Computed values

NaZnAlF6 (Imma), element: Na, temperature: 600, vacancies: 2
functional: PET-MAD, by classical dynamics
remark: an upper limit
log₁₀ D_tr of Na (or upper bound) at 600 K for a vacancy fraction of 2% on its sublattice (universal-potential MD): -6.40 cm²/s
log₁₀ Na-ion conductivity (or upper bound) at 600 K with 2% Na vacancies from MD with a universal interatomic potential: -1.96 S/cm

ReMoSi3 (P4/nmm)
functional: r2SCAN
volume per atom: 13 Å³/atom

InSnO5B (Cmc21)
functional: r2SCAN
volume per atom: 12 Å³/atom

PuNpO6 (P-1)
functional: r2SCAN
maximum local magnetic moment: 1.78 μB
μ_0M: 0.08 T
lowest energy among non-FM spin configurations, referenced to FM: -7 meV per magnetic atom

ferroselite (FeSe2)
functional: r2SCAN+rVV10
volume per atom: 16 Å³/atom
observed: volume = 16.52 Å³/atom (198 K, diffraction)

WCr3B4 (Imm2)
functional: r2SCAN
formation enthalpy: -0.4 eV per atom

(111) Pd2CaNaP2 surface (Pmc21)
functional: r2SCAN
γ_surf: 0.9 J m⁻²

(001) Bi2Th surface (P4/nmm)
functional: PBE
γ_surf: 0.5 J m⁻²